DFT results

Within DFT-LDA, the (10-10) surface plane of aluminum indium gallium oxide (Al2InGaO6) (P-3m1) (5.4 Å film) is found to have an ionisation energy of 6.6 eV.
A two-dimensional structure of bulk Janus 3R-MoSSe (3 layers) was studied in r2SCAN meta-GGA (remark: doubtful), where its ionisation energy equals 6.0 eV.
A film, in (100) orientation, of SiO2 (silica) (about 8 Å thick) was studied in PBE+D3(BJ), where its ionisation energy equals 8.6 eV.
Within rev-vdW-DF2, the (001) rutile-type magnesium hydride surface (9.0 Å film) is found to have an ionisation energy of 5.7 eV.
The (11-20) surface plane of LaYO3 (lanthanum yttrium oxide) (P3m1) (5.7 Å film) was studied in HSE06@PBE, where its ionisation energy equals 5.0 eV.
The (100) surface plane of HfO2 (hafnia) (Pca2_1) (5.2 Å film) was studied in RPBE, where its ionisation energy equals 7.2 eV.
the (110) B3 aluminum antimonide surface (10.9 Å film) was studied in DFT (PBEsol), where its ionisation energy equals 4.9 eV. In experiments on it, the ionisation energy is 5.22 eV ((110) face).
Within HSE06@PBE, the (010) surface plane of magnesium tin oxide (MgSn2O3) (P2_1/m) (4.0 Å film) is found to have an ionisation energy of 5.6 eV.
The (100) surface of SnGeSi (Ima2) (8.2 Å film, hydrogen-capped) was studied in r2SCAN meta-GGA, where its ionisation energy equals 4.6 eV.
A two-dimensional structure of InS (indium monosulfide) was studied in HSE06@PBE, where its ionisation energy equals 6.2 eV.
A two-dimensional structure of Zr4S6TeSe was studied in DFT (PBEsol), where its ionisation energy equals 5.5 eV.
Within DFT (PBEsol), the (100) surface plane of hafnium tin oxide (HfSnO4) (Cmmm) (13.6 Å film) is found to have an ionisation energy of 7.6 eV.